DFT results

Formula	Symmetry	Case	Method	Remark	Result	experiment
Nb3Mo3PtAl	R3	uniaxial ε_[0001] = +2%, ε_⊥ = 0	PET-OMAD-S (machine-learned potential)	-	E_strained − E_unstrained 5.829 meV per atom; uniaxial stress (tension positive) 5.752 GPa	-
ZrSnTe4	-	nanosheet, in-plane strain: +3.2%, biaxial	DFT-LDA	doubtful	N(E) within ~0.2 eV of E_F 0.373 states/eV per atom	-
LiGaBr4 (lithium tetrabromogallate)	Cmmm	in the LiAlBr4 lattice	r2SCAN meta-GGA	doubtful	electron band mass 0.46 m0	-
PbSnS2	R3m	-	rev-vdW-DF2	-	hole eff. mass (directional harmonic avg.) 0.358 m0	-
Zr4Co7Ge6	Im-3m	+0.5% uniaxial strain along [001]	DFT (PBE)	-	V/N 14 Å3/atom	-
PbGeTi2O6	I4mm	-	DFT (PBE)	-	a 5.357 Å; unit-cell edge length c 9.732 Å; density 5.607 g/cm3; ⟨d_NN⟩ 1.954 Å	-
Cu3GeTe	Pmmm	-	SCAN	-	N(E) within ~0.2 eV of E_F 0.547 states/eV per atom	-
RuCo2PdSi8	Pmmm	at 16 GPa	PET-OMat-S (machine-learned potential)	-	V/N 13 Å3/atom	-
Sn2GeTe3	P-3m1	-	DFT (PBEsol)	-	a 4.323 Å; unit-cell edge length c 10.85 Å; density 6.554 g/cm3; ⟨d_NN⟩ 3.057 Å; d_min(Ge–first shell) 2.982 Å; first-shell Ge bond distance (max.) 2.982 Å	-
IrPdSi2	Pmc2_1	-	DFT-LDA	-	density 10.38 g/cm3; ⟨d_NN⟩ 2.402 Å; a 3.470 Å; b-axis length 6.035 Å; unit-cell edge length c 5.423 Å; mean Ir-site bond distance (CN = 10) 2.613 Å	-
ReO3-type aluminium trifluoride	-	-1% equibiaxial strain in (001)	vdW-DF-cx	doubtful	hole eff. mass (directional harmonic avg.) 2.622 m0	-
Na3Y3Se5S	Cm	-	r2SCAN meta-GGA	without LO-TO splitting	ω_max(Γ) 244 1/cm	-
TaCu2	Fd-3m	-	DFT (PBE)	-	N(E) within ~0.2 eV of E_F 1.819 states/eV per atom	-
TaNbCo4	P-6m2	-0.8% equibiaxial strain in (0001)	DFT (PBE)	-	strain perpendicular to the (0001) plane 0.630 %	-
NbP	P63/mmc	started as NiAs type	DFT (PBE)	-	computed bandgap 0.0 eV	NbP (I41md): band gap = 0 eV (a metal, no gap)
Ti5Ga4	P6_3/mcm	-2.4% equibiaxial strain in (0001)	r2SCAN meta-GGA	-	a 7.635 Å; unit-cell edge length c 5.475 Å; density 6.227 g/cm3; ⟨d_NN⟩ 2.610 Å; d_min(Ga–first shell) 2.573 Å; first-shell Ga bond distance (max.) 2.823 Å	unstrained Ti5Ga4 (Ti5Ga4 type, P63/mcm): a = 7.861, c = 5.452 Å